Crystal  Symmetry  System  Method  Remark  Highest-frequency Γ mode without LO–TO splitting [1/cm]  experimental value
In₅GaSb₆  Pm  -  PET-OMat-S (machine-learned potential)  without LO-TO splitting  185  -
HfGeSi₂O₈  I4̄m2  -  MACE-MPA-0 (machine-learned potential)  without LO-TO splitting  1053  -
Na3Hg  Fm-3m  at 6 GPa  PET-OMat-S (machine-learned potential)  without LO-TO splitting  189  -
RhIr3O8  Cmmm  -  MACE-MPA-0 (machine-learned potential)  without LO-TO splitting  649  -
KMgP  P4/nmm  -  PBEsol+D3(BJ)  without LO-TO splitting  363  -
AgCu₂In  F4̄3m  -  MACE-MPA-0 (machine-learned potential)  without LO-TO splitting  165  -
NaAg₂SbTe₄  I4̄2m  -  PET-OMAD-S (machine-learned potential)  without LO-TO splitting  179  -
LiPdAl2  Fm-3m  -  DFT-LDA  without LO-TO splitting  451  -
Rb₅AgSe₃  P6̄2m  -  DFT (PBE)  without LO-TO splitting  146  -
anatase titanium dioxide  -  -  PET-OMat-S (machine-learned potential)  without LO-TO splitting  604  highest zone-centre phonon 639 cm⁻¹ (anatase, powder, Raman)
PbGe₂  P3̄m1  -  DFT-LDA  without LO-TO splitting  256  -
rock-salt magnesium selenide  -  ε_[110] = +1.5%, uniaxial  DFT (PBEsol)  without LO-TO splitting  197  -
Cs₂SnBr₃I₃  R3m  -  SevenNet-l3i5 (machine-learned potential)  without LO-TO splitting  173  -
Cs₃BrI₂  P4/mmm  -  DFT-LDA  without LO-TO splitting  98  -
rock-salt PbTe  Fm-3m  -  DFT (PBEsol)  without LO-TO splitting  49  highest zone-centre phonon 31.7 cm⁻¹ (a transverse optical mode, at 300 K)
Li₂ZnCdP₂  P4̄m2  +2% [100] uniaxial strain, lateral dimensions fixed  CHGNet 0.3.0 (machine-learned potential)  without LO-TO splitting  293  -
MoSeTe  -  2D sheet, both in-plane lattice constants changed by +1%  DFT (PBEsol)  without LO-TO splitting  324  -
LaCuZn  Imm2  -  PET-OMat-S (machine-learned potential)  without LO-TO splitting  163  -
Ti₂VPt  Fm3̄m  -  PET-OMat-S (machine-learned potential)  without LO-TO splitting  240  -
Sc₂Se₂Te  -  2D sheet, both in-plane lattice constants changed by +1.2%  r2SCAN meta-GGA  without LO-TO splitting  266  -
BiAs₃Se₂Te₄  -  2D sheet, fixed BiSb₃Se₂Te₄ cell  DFT (PBE)  without LO-TO splitting  195  -
zinc germanium nitride  P6̄m2  -  DFT-LDA  without LO-TO splitting  666  ZnGeN2 (Pna21): highest zone-centre phonon 785.9 cm⁻¹ (single crystal, polarized micro-Raman)
Zr₄TiO₁₀  Immm  -  rigid-ion Morse (force field)  without LO-TO splitting  899  -
Cd₂GaTaP₄  Pmm2  fixed Cd₂GaTaAs₄ cell  PET-OMat-S (machine-learned potential)  without LO-TO splitting  359  -